Computed values

GeBi2Te4 [R-3m], -2.4% uniaxial strain along [1-100]
functional: r²SCAN+rVV10
lattice constant c: 42.38 Å
density: 7.373 g/cm³
mean distance to the nearest neighbour: 3.005 Å
shortest distance from Te to its first shell of neighbours: 2.971 Å
longest distance from Te to its first shell of neighbours: 3.256 Å
mean transverse strain: 0.768 %
experimental value: unstrained GeBi2Te4 (R-3m): c = 41.259 Å (powder X-ray diffraction); unstrained GeBi2Te4 (trigonal, R-3m): density = 7.512 g/cm³ (X-ray density)

ScAl2N3 [I-4m2, #119], -1.5% [100] uniaxial strain
functional: DFT-r2SCAN
lattice constant c: 13.83 Å
density: 3.359 g/cm³
mean distance to the nearest neighbour: 1.935 Å
shortest distance from N to its first shell of neighbours: 1.904 Å
longest distance from N to its first shell of neighbours: 2.074 Å
mean transverse strain: 0.383 %

NaBiO2 [C2/c]
functional: DFT-PBEsol
lattice constant c: 5.899 Å
density: 7.205 g/cm³
β of the conventional cell: 126.7 °
experimental value: a = 7.392, b = 7.255, c = 5.882 Å (diffraction, on the paper's own axes)

tantalum tetrafluoride [I4/mmm, #139]
functional: r²SCAN+D3(BJ)
remark: doubtful
lattice constant c: 7.884 Å

HfTiCu [I4mm, #107], -3% [100] uniaxial strain
functional: DFT-r2SCAN
lattice constant c: 10.98 Å
density: 9.636 g/cm³
mean distance to the nearest neighbour: 2.719 Å
shortest distance from Ti to its first shell of neighbours: 2.648 Å
longest distance from Ti to its first shell of neighbours: 3.472 Å
mean transverse strain: 0.943 %

Cd3Zn2S4Se [R3m, #160], -1.5% [11-20] uniaxial strain
functional: DFT-HSE06
lattice constant c: 50.45 Å
density: 4.729 g/cm³
mean distance to the nearest neighbour: 2.447 Å
shortest distance from Zn to its first shell of neighbours: 2.339 Å
longest distance from Zn to its first shell of neighbours: 2.446 Å
mean transverse strain: 0.472 %

Cs2K2Cu3Ag [Pmm2, #25]
functional: DFT-r2SCAN
remark: doubtful: two programs disagree under PBEsol
lattice constant c: 12.54 Å

Ag2CuSbTe4 [I-42m, #121], -1% [100] uniaxial strain
functional: DFT-r2SCAN
lattice constant c: 12.96 Å
density: 6.052 g/cm³
mean distance to the nearest neighbour: 2.654 Å
shortest distance from Cu to its first shell of neighbours: 2.575 Å
longest distance from Cu to its first shell of neighbours: 2.575 Å
mean transverse strain: 0.414 %

tetragonal strontium titanate, +2% [100] uniaxial strain
functional: DFT-r2SCAN
lattice constant c: 7.783 Å
density: 5.058 g/cm³
mean distance to the nearest neighbour: 2.109 Å
shortest distance from Sr to its first shell of neighbours: 2.718 Å
longest distance from Sr to its first shell of neighbours: 2.817 Å
mean transverse strain: -0.440 %
experimental value: unstrained SrTiO3 (Pm-3m): density = 5.123 g/cm³ (298 K); unstrained SrTiO3 (tetragonal, I4/mcm): a = 5.51, c = 7.798 Å (below 105 K)

Sc2NbZn [P4/mmm, #123], biaxial ε∥ = -3.6%, (100) plane
functional: DFT-r2SCAN
lattice constant c: 7.697 Å
density: 5.503 g/cm³
mean distance to the nearest neighbour: 2.883 Å
shortest distance from Sc to its first shell of neighbours: 2.839 Å
longest distance from Sc to its first shell of neighbours: 3.228 Å
strain normal to the (100) plane: 3.255 %

kesterite-type Cu2ZnGeTe4, +1% [100] uniaxial strain
functional: DFT-r2SCAN
lattice constant c: 11.95 Å
density: 5.904 g/cm³
mean distance to the nearest neighbour: 2.582 Å
shortest distance from Te to its first shell of neighbours: 2.557 Å
longest distance from Te to its first shell of neighbours: 2.648 Å
mean transverse strain: -0.352 %
experimental value: unstrained Cu2ZnGeTe4 (stannite, I-42m): density = 6.067 g/cm³ (300 K, X-ray)

Lu2O2Te [P-3m1], +1% biaxial strain in the (10-10) plane
functional: DFT-HSE06
lattice constant c: 7.157 Å
density: 9.310 g/cm³
mean distance to the nearest neighbour: 2.405 Å
shortest distance from Lu to its first shell of neighbours: 2.230 Å
longest distance from Lu to its first shell of neighbours: 2.281 Å
strain normal to the (10-10) plane: -0.725 %